orthorhombic LaY3Sb3Bi in Immm by PBEsol → E_form -1.1 eV per atom
Ta2N in P-31m, (11-20) surface, 5.3 Å film by HSE06 (remark: doubtful: it includes the strain energy of another functional's geometry) → E_surf 3.5 J/m^2
(001) monoclinic Au3CuIn surface in P21/c, 4.2 Å film by r2SCAN → density of states within about 0.2 eV of the Fermi energy 0.270 states/eV per atom
monoclinic Cd3Zn3S2Se4 in Pm, Cl dopant on a S site (next to 2 Cd and 2 Zn), 1 in 4 by HSE06 (remark: doubtful: it includes the strain energy of another functional's geometry) → substitution energy 1.2 eV
tetragonal Ti3CN2 in P4/nmm by HSE06 → density of states within about 0.4 eV of the Fermi energy 0.273 states/eV per atom
rhombohedral HfSe2 in R-3m, free-standing 2D crystal, 1 layer by LDA (VWN) → calculated lowest direct bandgap 1.343 eV [measured: bulk HfSe2 (1T, P-3m1): smallest direct gap = 2.02 eV (reflectivity)]
(11-20) hexagonal Mg4Rh2SnGe surface in P-6m2, 8.8 Å film by PBEsol → density of states within about 0.2 eV of the Fermi energy 0.461 states/eV per atom
(11-20) rhombohedral BaCeO3 surface in R-3c, 9.4 Å film by HSE06 → E_vac − E_CBM 1.9 eV
Cd2SeTe in Cm, Bi substituting for Se (site 4 of 4), 1 in 8 by HSE06 → calculated widest gap in the density of states around E_F 0.443 eV, calculated HOMO-LUMO gap 0.443 eV, net spin magnetic moment per cell 1 μ_B, highest spin magnetic moment among all atomic sites 0.311 μ_B
monoclinic BiSbSe2Te in P21/m, free-standing 2D crystal, 2 layers by HSE06+D3 → ionization energy 5.8 eV
(110) tetragonal Y4ScCu5 surface in P4/mmm, 4.8 Å film by r2SCAN → electron work function 3.2 eV
V3WRu2, slab cut parallel to the (010) plane, about 13 Å thick ({110} on the underlying cubic axes), with Co for the outermost Ru by HSE06 → electron work function 4.8 eV